First-principles data

| Formula | Space group | Case | Functional | Remark | Result | experiment |
|---|---|---|---|---|---|---|
| C38H22 | P21/c | at a pressure of 2 GPa | r2SCAN+D3(BJ) | doubtful: two programs disagree under rVV10 | electron effective mass 2.68 m₀ | - |
| PbSi5 | Fmm2 | uniaxially strained by -3% along [100] | r2SCAN meta-GGA | - | mean atomic volume 23.8 Å³/atom | - |
| Sn3Ge2Si7 | P3m1 | (11-20) plane strained biaxially by +2% | r2SCAN meta-GGA | - | mean atomic volume 24.7 Å³/atom | - |
| Ca2ScAsO6 | Fm-3m | - | SevenNet-0 (machine-learned potential) | - | Voigt–Reuss–Hill shear modulus 74.02 GPa; VRH Young's modulus 194.9 GPa; C11 314.8 GPa; C12 107.9 GPa; C44 59.01 GPa; Poisson's ratio ν_H in the Hill approximation 0.316 | - |
| Nb2MoSe6 | C2/m | - | rVV10 | doubtful | electronic DOS in a window of about ±0.2 eV centered on the Fermi energy 0.349 states/eV per atom | - |
| SrTlO3 | Pm-3m | - | MACE-MPA-0 (machine-learned potential) | - | aggregate compressional wave velocity V_P 4.440 km/s; S-wave velocity of the polycrystalline material 2.225 km/s; θ_D from elastic constants 295.6 K | - |
| Ba2LaAcO4I2 | Amm2 | - | r2SCAN+rVV10 | - | mean atomic volume 26.1 Å³/atom | - |
| Y3GaO6 | Cmc21 | +1.6% uniaxial strain along [100] | HSE06 hybrid DFT | doubtful | hole eff. mass (directional harmonic avg.) 1.785 m₀ | - |
| Nb3B4 | Immm | [010]–[100] shear strain: +3% | vdW-DF-cx | - | electronic DOS in a window of about ±0.2 eV centered on the Fermi energy 0.296 states/eV per atom | - |
| TiRhCo2 | P4/mmm | - | DFT (PBEsol) | without LO-TO splitting | highest optical phonon frequency at Γ 270 cm⁻¹ | - |
| MnAuZn6 | P4/mmm | no spin | DFT (PBEsol) | - | mean atomic volume 13.6 Å³/atom | - |
| PuSi | Pnma | - | HSE06 hybrid DFT | - | mean atomic volume 22.6 Å³/atom | volume 21.85 Å³/atom (diffraction) |
| TaMoN | P4/nmm | at a pressure of 3 GPa | rev-vdW-DF2 | - | electronic DOS in a window of about ±0.2 eV centered on the Fermi energy 0.267 states/eV per atom | - |
| BaGaCuS3 | Cmcm | at the lattice parameters of BaScCuS3 | DFT (PBEsol) | - | calculated electronic band gap 0.00 eV | - |
| Ta4TiPt3 | Cmmm | - | PBEsol+DMFT | - | calculated electronic band gap 0.00 eV | - |
| NaFeO6I | P312 | at a pressure of 5 GPa | HSE06 hybrid DFT | - | maximum atom-resolved spin moment 1.938 μ_B; optical transition energy (median) 8.200 eV | - |